When Ba2ZrTiO6 (alloy, Pm-3m) is measured, the band gap is 3.3 eV (diffuse reflectance). Calculations on cubic Ba2ZrTiO6 (Fm-3m, #225) with HSE06 yield a theoretical electronic band gap of 3.87 eV.
Calculations on orthorhombic nickel monosilicide (Pmmn, #59) with r2SCAN yield a density of states N(E) averaged over approximately EF ± 0.2 eV of 0.257 states/eV per atom and an average vF of 6.017 10⁵ m/s.
Calculations on monoclinic Mg2Ge3O8 (C2/m, #12) with PBEsol yield a static k value of 10.0.
Calculations on In2ZrF6 (C2/m) (-1% uniaxial strain along [100]) with r2SCAN yield an energy relative to the unstrained structure of 0.294 meV atom⁻¹ and a uniaxial tensile stress (negative in compression) of -0.440 GPa.
Calculations on trigonal Sc2InAl3N6 (P3m1, #156) with N12 yield an atomic volume of 9.8 Å³ per atom.
Calculations on rhombohedral LaCl2Br (R-3m, #166) with rVV10 yield a minimum optical phonon frequency ω_min at the Γ point (imaginary modes negative) of 41.91 1/cm.
When Co2MnGa (Fm-3m) is measured, the ordered moment is 3 μB (L21, for Mn). Calculations on full-Heusler Co2MnGa with TPSS yield a density of states N(E) averaged over approximately EF ± 0.2 eV of 0.568 states/eV per atom, an average vF of 1.978 10⁵ m/s, a spin polarization around the Fermi energy of 68.30 % and a largest on-site spin moment of 2.676 μB.
Calculations on Hf8Rh2AgAu (I4/mmm) (-3% biaxial strain in the (110) plane, other dimensions held) with PET-MAD-S 1.6 (machine-learned potential) yield a minimum optical phonon frequency ω_min at the Γ point (imaginary modes negative) of 55.45 1/cm.